Simulation summary

formula	symmetry	system	theory	result	measured
GeS	-	two-dimensional (2D) nanosheet, +1.5% uniaxial strain along a shortest lattice vector	PBE	calculated band gap 1.77 eV	-
hcp Ni	P6_3/mmc	-2.4% biaxial strain in the (11-20) plane	CHGNet 0.3.0 (machine-learned potential)	volume 10.6 Å³ per atom	unstrained Ni (Fm-3m): volume = 10.94 Å³/atom (293 K, diffraction)
Sc3InN4	R-3m	+1.5% uniaxial strain along [1-100], other dimensions held	WC	energy relative to the unstrained cell 3.254 meV/atom; uniaxial stress, positive in tension 5.879 GPa	-
K4ZnP2	R-3m	-	SevenNet-l3i5 (machine-learned potential)	volume 34.9 Å³ per atom	volume = 34.53 Å³/atom (diffraction)